Computed values

Crystal  Space group  Case  measured  Theory  Remark  Result
LuGaAlN3  Imm2  -  -  BLYP  doubtful: it includes the strain energy of another functional's geometry  formation energy from the elements -0.91 eV/atom
Br1 Cl2 La1  Pm, no. 6  +1.5% uniaxial strain along [100]  -  PBE0@PBE  -  computed E_g^dir 6.856 eV
In2 Sb2 Se1 Te5  Cm, no. 8  -  -  LDA  doubtful  electronic DOS in a window of about ±0.2 eV centered on the Fermi energy 0.210 states/eV per atom
Fe4 N1  Pm-3m, no. 221  +1% uniaxial strain along [001]  unstrained Fe4 N1 (Pm-3m): ordered moment 2 μB (for Fe, face-centre site next to N, approximate)  LDA (VWN)  -  electronic DOS in a window of about ±0.2 eV centered on the Fermi energy 1.121 states/eV per atom; spin polarisation of the electronic states near the Fermi level -23.85 %; highest spin magnetic moment among all atomic sites 2.821 μB
Bi1 Ga1 Sn1 Te4  R3m, no. 160  -  -  rev-vdW-DF2  -  volume per atom 31.1 Å³/atom
PbSb2O6  R3  -  -  PBE  -  CBM effective mass 2.03 m_e
Ag6 Cl8 Mg1  Fm-3m, no. 225  +0.8% biaxial strain in the (110) plane  -  PBE0@PBE  -  computed energy band gap 3.36 eV
Pb1 Se1  Cmcm, no. 63  -  -  GFN1-xTB (tight binding)  doubtful: it relaxed to a cell whose proportions differ from the given one's by over 8%  total energy with respect to the Pm-3m structure -235.2 meV atom⁻¹
wurtzite GaAs  P63mc  -  -  MACE-MPA-0 (machine-learned potential)  -  C44 25.79 GPa
Al2 Ti1  Cmmm, no. 65  +1.2% uniaxial strain along [100]  unstrained Al2 Ti1 (Cmmm): volume 16.09 Å³/atom (diffraction)  MEAM (force field)  -  volume per atom 16.5 Å³/atom
Nb1 O6 Pb2 Zr1  P4/mmm, no. 123  +1% uniaxial strain along [001]  -  TPSS  -  volume per atom 14.1 Å³/atom
CdSnSb2  R3m  -  -  PBEsol  -  volume per atom 34.4 Å³/atom
Hf1 Se4 Ta1  P2/m, no. 10  +1.5% shear strain between [010] and [001]  -  PBE+D3(BJ)  -  mean nearest-neighbour (NN) spacing 2.611 Å; shortest center-to-vertex distance in the Se coordination polyhedron 2.604 Å; longest Se–neighbour distance in the first coordination sphere 2.657 Å
Fe1 Pt1 Sb1  P-62m, no. 189  at 2 GPa  -  vdW-DF  -  net magnetization 0.88 Bohr magnetons per atom
PbSb2O6-type CaSb2O6  -  +2.4% biaxial strain in the (10-10) plane  unstrained CaSb2O6 (layered structure, P-31m): band gap 3.6 eV  LDA  -  computed energy band gap 2.61 eV
ordered IrGe0.25Si0.75  R3, no. 146  -  -  SevenNet-0 (machine-learned potential)  -  C44 9.04 GPa